CaFeGe (space group P4/nmm, No. 129) / r²SCAN / theoretical band gap: 0.00 eV
CsInSnCl6 (space group P212121, No. 19) / HSEsol / magnetic moment: 0.00 μB per atom
lutetium niobate (space group P2/c, No. 13) / GGA-PBE / formation energy: -3.11 eV per atom
YRhSi (space group I41md, No. 109) / r²SCAN / volume: 19.6 Å³ per atom
Na4BeO3 (space group Imm2, No. 44) / HSE / theoretical band gap: 3.44 eV
TaNiPt (space group Pbcm), temperature: 1600 / PET-MAD, by classical dynamics / mean linear thermal expansion from 300 K to 1600 K in dynamics under a universal potential: 10.0 10⁻⁶/K
mercurous tungstate (space group C2/c, No. 15) / HSE / theoretical least direct gap: 2.87 eV
LiEuAs (space group P63/mmc, No. 194) / r2SCAN+rVV10 / volume: 21.8 Å³ per atom
KMnVO4 (space group I-4) / r2SCAN+U / largest atomic moment: 3.99 μB / magnetisation: 0.00 T / lead of parallel spins over the best other order: -5.4 meV per magnetic atom
calcium ferrite-type CaAl2O4 / r²SCAN / density: 3.99 g/cm³ / cohesive energy: 6.24 eV/atom; vs observed: CaAl2O4 (P21/c): density 2.98 g/cm³
CsAuAs (space group Cmce) / r²SCAN / magnetic moment: 0.00 μB per atom
NiVF8 (space group P-1, No. 2) / r2SCAN+U / formation energy: -2.40 eV per atom
LiNi4Ga (space group Amm2, No. 38) / GGA-PBE / magnetic moment: 0.00 μB per atom
Ta7V2O9 (space group P2/m, No. 10) / GGA-PBE / theoretical band gap: 0.00 eV
LiBa2IrGe2 (space group P21, No. 4) / GGA-PBE / magnetic moment: 0.00 μB per atom
YFe(BO3)2 (space group R-3, No. 148) / GGA-PBE / density: 4.10 g/cm³ / cohesive energy: 6.46 eV/atom
La3SbSe2 (space group I4/mmm, No. 139) / r2SCAN+rVV10 / volume: 30.4 Å³ per atom
Cs2K2IrO4 (space group C2/m, No. 12) / r²SCAN / density: 5.10 g/cm³ / energy above competing phases: 5 meV/atom / cohesive energy: 3.76 eV/atom
Li3Lu3Te2O12 (space group R3, No. 146) / HSE / theoretical band gap: 5.06 eV
huebnerite manganese tungstate / r2SCAN+rVV10 / volume: 11.3 Å³ per atom; vs observed: volume 11.50 Å³/atom (diffraction)
Cs3KO (space group P63/mmc, No. 194) / GGA-PBE / density: 2.27 g/cm³ / energy above competing phases: 13 meV/atom / cohesive energy: 1.85 eV/atom / states at Fermi level: 0.15 per eV per atom
Rb2TiTaTe6 (space group P2/c, No. 13) / GGA-PBEsol / magnetic moment: 0.00 μB per atom
La2MnAlO6 (space group P21/c, No. 14) / r2SCAN+U / formation energy: -3.34 eV per atom
Cu2MgBr4 (space group I-42m, No. 121) / r2SCAN+rVV10 / volume: 25.3 Å³ per atom